First-principles data

cubic LaFeO$_3$ in Pm$\bar{3}$m, at a pressure of 7.5 GPa | DFT (PBE) (remark: doubtful) | highest spin moment of any atom 2.384 μB [measured: LaFeO3 (Pnma) at ambient pressure: ordered moment 4.65 μB (for Fe, 43 K, neutron powder diffraction)]
Cr1 In1 O3 in Pna2$_1$ | r2SCAN+rVV10 | highest spin moment of any atom 2.880 μB [measured: Cr1 In1 O3 (Pnma): ordered moment 2.5 μB (for Cr, at 1.5 K, by neutron diffraction, on a polycrystal)]
Ca1 Cl4 Cu1, nanosheet | DFT (PBEsol) | highest spin moment of any atom 0.517 μB
Mn4 Ni4 P7 in I4/mmm | DFT (PBE) | highest spin moment of any atom 2.320 μB
Gd2 Mn2 O5 in Pbam | PBE+U | highest spin moment of any atom 6.830 μB
zincochromite (ZnCr$_2$O$_4$), ferromagnetic configuration | PBEsol+U | highest spin moment of any atom 2.723 μB
Mn1 O4 Tl5 in Pmn2$_1$ | PBE+U | highest spin moment of any atom 3.820 μB
Fe1 Mn1 O5 Ti1 in Cm | DFT (PBEsol) | highest spin moment of any atom 3.447 μB
Co1 Cu4 O3 in Ima2 | PBE+U | highest spin moment of any atom 2.540 μB
Ba4 Ni6 O16 S1 in Fmm2 | DFT (r2SCAN) | highest spin moment of any atom 1.810 μB
Ba1 Mn1 Sb2 in I4/mmm, at a pressure of 1.5 GPa | DFT (LDA) | highest spin moment of any atom 3.893 μB [measured: Ba1 Mn1 Sb2 (I4/mmm): ordered moment 3.95 μB (for Mn, at 4 K, by neutron diffraction, on a single crystal)]
Hf1 Ni1 O3 in R$\bar{3}$, ferromagnetic configuration | PBE+U | highest spin moment of any atom 1.811 μB